Calculated properties

| crystal | space group | system | theory | remark | result | measured |
|---|---|---|---|---|---|---|
| Al1 As6 Ga6 P1 | R3m, rhombohedral | - | r2SCAN+D3(BJ) | - | calculated largest E<sub>g</sub> near the Fermi energy 1.204 eV; calculated gap between the highest occupied and lowest unoccupied levels 1.204 eV | - |
| Ga7 In1 Se6 Te2 | P1, triclinic | neutral vacant Se site (Vac<sub>Se</sub>) (site 5 of 6), 32-atom cell | GW (G0W0@r2SCAN) | - | calculated largest E<sub>g</sub> near the Fermi energy 1.089 eV; calculated gap between the highest occupied and lowest unoccupied levels 1.089 eV | - |
| stannite-type Cu<sub>2</sub>ZnSnSe<sub>4</sub> | - | Na replacing Sn (Na<sub>Sn</sub>), 1 in 4 | HSEsol | doubtful: the moment doesn't fit the electron count, so bands are partly filled on this k-mesh | calculated largest E<sub>g</sub> near the Fermi energy 0.302 eV; calculated gap between the highest occupied and lowest unoccupied levels 0.000 eV; total magnetic moment per cell 0.749 μ_B; largest local magnetic moment (spin contribution) 0.042 μ_B | undoped Cu2ZnSnSe4 (tetragonal (kesterite or stannite), I-4): band gap = 0.95 eV (300 K, spectroscopic ellipsometry) |
| La3 Nb1 O7 | C222<sub>1</sub>, orthorhombic | - | DFT-HSE06 | - | calculated largest E<sub>g</sub> near the Fermi energy 4.494 eV; calculated gap between the highest occupied and lowest unoccupied levels 4.494 eV | La3 Nb1 O7 (phase not stated): band gap = 3.9 eV (powder) |
| Cu1 Fr1 O1 | Cmcm, orthorhombic | F replacing O (F<sub>O</sub>), 25% F | DFT-HSE06 | - | calculated largest E<sub>g</sub> near the Fermi energy 1.620 eV; calculated gap between the highest occupied and lowest unoccupied levels 0.000 eV | - |
| Ba1 In2 Te4 | Cccm, orthorhombic | Bi replacing Te (Bi<sub>Te</sub>) (site 1 of 2), 1 in 16 | optB86b-vdW | doubtful | calculated largest E<sub>g</sub> near the Fermi energy 0.338 eV | - |
| Cl6 K1 Mn1 Sb1 | P312, trigonal | - | RS-DDH | - | calculated largest E<sub>g</sub> near the Fermi energy 5.234 eV; calculated gap between the highest occupied and lowest unoccupied levels 5.234 eV; largest local magnetic moment (spin contribution) 4.582 μ_B | - |
| ordered Ga<sub>0.625</sub>Al<sub>0.375</sub>Sb | Cmm2, orthorhombic | - | PBE0 | - | calculated largest E<sub>g</sub> near the Fermi energy 1.627 eV; calculated gap between the highest occupied and lowest unoccupied levels 1.627 eV | - |